First-principles data

formula  space group  system  functional  remark  result  lab value
Li2PbGeS4  I-42m  -  DD-r2SCANH  -  theoretical VBM–CBM gap 3.39 eV  band gap = 2.41 eV (tetragonal)
RhPt3  Pmmm  -  LDA (VWN)  -  near-Fermi-level density of states (DOS, window half-width ≈ 0.2 eV) 1.874 states/eV per atom; average electron speed at the Fermi level 3.197 10⁵ m/s  -
HgPb3Se3Te  R3m  at 4 GPa  PBEsol  without LO-TO splitting  highest optical phonon frequency at Γ 153 cm⁻¹  -
Cs-Rb-Ca-Bi compound CsRbCa2Bi2  #99  -  HSE06  -  theoretical VBM–CBM gap 1.44 eV  -
Cs2PbZn2Se4  C2/m  on the lattice of Cs2PbZn2S4  r2SCAN  -  lowest Γ-point phonon frequency excluding acoustic modes (imaginary reported as negative) 50.16 cm⁻¹; ε_∞ (isotropic average) 6.103; n_∞ (orientational average) 2.470  -
HfMg  P4/nmm  -  PBEsol  -  300 K lattice-scattering resistivity in the basal plane 15.35 μΩ-cm; c-axis resistivity due to electron-phonon scattering at room temperature 31.40 μΩ-cm; λ_e-ph 0.278; mean free path of electrons at room temperature 13.34 nm  -
Pb4Sn2SiO8  #119  -  SOGGA11  doubtful: it includes the strain energy of another functional's geometry  mixing enthalpy with respect to F-43m Sn6SiO8 and F-43m Pb6SiO8 -14.24 meV/atom  -
Ba2BiSbO6  R-3  +2% biaxial strain in the (0001) plane  r2SCAN  -  lowest Γ-point phonon frequency excluding acoustic modes (imaginary reported as negative) 68.13 cm⁻¹; ε_∞ (isotropic average) 4.956; n_∞ (orientational average) 2.226; signed birefringence (n_ε − n_ω) -0.065  -
Ca8N2P2TeSe  #38  -  MACE-MPA-0 (machine-learned potential)  -  atomic volume 23.7 A^3/atom  -
molybdenum tungsten nitride MoW2N3  #8  -  HISS+SOC  -  near-Fermi-level density of states (DOS, window half-width ≈ 0.2 eV) 0.412 states/eV per atom  -
LuAgS2  C2  -  PBEsol  -  atomic volume 20.4 A^3/atom  -
Ca2CdRbCsO4  #8  -  r2SCAN+D4  doubtful  hole effective mass m_h* harmonically averaged over directions 2.539 m_0  -
yttrium aluminum oxide Y6Al2O  #225  -  SevenNet-l3i5 (machine-learned potential)  -  ΔH_f -0.87 eV per atom  -
CsKAgSb  P21/m  -3.6% biaxial strain in the (001) plane  MACE-MPA-0 (machine-learned potential)  -  atomic volume 39.1 A^3/atom  -
Ta-Mo compound Ta7Mo  #65  -2.4% biaxial strain in the (010) plane, other dimensions held  TPSS  -  near-Fermi-level density of states (DOS, window half-width ≈ 0.2 eV) 1.110 states/eV per atom  -
Mg-Sc-Rh compound MgScRh  #189  -  optB86b-vdW  -  ΔH_f -0.58 eV per atom  -
Al-La-Pt compound AlLaPt  #129  -  HSE06  -  theoretical VBM–CBM gap 0.00 eV  -
Y-Ni-Mg compound Y2NiMg  #123  -  LDA  -  lowest Γ-point phonon frequency excluding acoustic modes (imaginary reported as negative) 89.50 cm⁻¹  -
Nb2CrCN2  #71  -  PBEsol+SOC  -  near-Fermi-level density of states (DOS, window half-width ≈ 0.4 eV) 0.478 states/eV per atom; largest atomic spin magnetic moment 2.234 μB; largest magnitude of the atomic orbital moment μ_L 0.016 μB  -
In2Y2SeS5  #8  -  HSE06+D3(BJ)  -  ΔH_f -1.56 eV per atom  -
LaPd2PtAuAg  Cm  -  r2SCAN+SOC  -  near-Fermi-level density of states (DOS, window half-width ≈ 0.4 eV) 0.502 states/eV per atom; mixing enthalpy with respect to Imm2 LaPd2Pt2Ag and Imm2 LaPd2Au2Ag 2.171 meV/atom  -
argutite (germania)  -  +4.5% shear strain between [001] and [110]  rigid-ion Morse (force field)  -  E_strained − E_unstrained 10.08 meV/atom; shearing stress (τ) 7.650 GPa  -
Mn-Co-Pt compound Mn9Co2Pt  #164  -  PBEsol  -  ΔH_f -0.03 eV per atom  -
ZrSe2I2  C2/m  -  LDA  -  theoretical minimum direct band gap 1.046 eV  -
barium aluminum selenide BaAl2Se4  #40  -  HSE06  -  theoretical minimum direct band gap 3.565 eV  -
Se (selenium)  #63  -  vdW-DF  -  theoretical VBM–CBM gap 0.79 eV  Se (P3121): band gap = 1.74 eV
AlAsO4  Cmmm  -  SevenNet-l3i5 (machine-learned potential)  -  bulk modulus 204 GPa  AlAsO4 (low-quartz type, P3121): bulk modulus = 36 GPa (single crystal, single-crystal X-ray diffraction in diamond-anvil cell)
Ti-Ir-Ga compound Ti3Ir2Ga3  #189  -  PBEsol  without LO-TO splitting  highest optical phonon frequency at Γ 313 cm⁻¹  -
MgPb3SnS5  R3m  -  PBEsol  -  atomic volume 23.7 A^3/atom  -
Ta-V-Ni compound TaVNi6  #65  +2% uniaxial strain along [100]  PBEsol  -  near-Fermi-level density of states (DOS, window half-width ≈ 0.2 eV) 0.560 states/eV per atom; E_strained − E_unstrained 4.208 meV/atom; σ (uniaxial, tension positive) 5.856 GPa  -
NiNb2O6 (nickel niobate)  #12  -  PBEsol  -  bulk modulus 118 GPa  -
hafnium telluride Hf5Te  #12  -  MACE-MPA-0 (machine-learned potential)  doubtful: it relaxed to a cell whose proportions differ from the given one's by over 8%  ΔH_f -0.14 eV per atom  -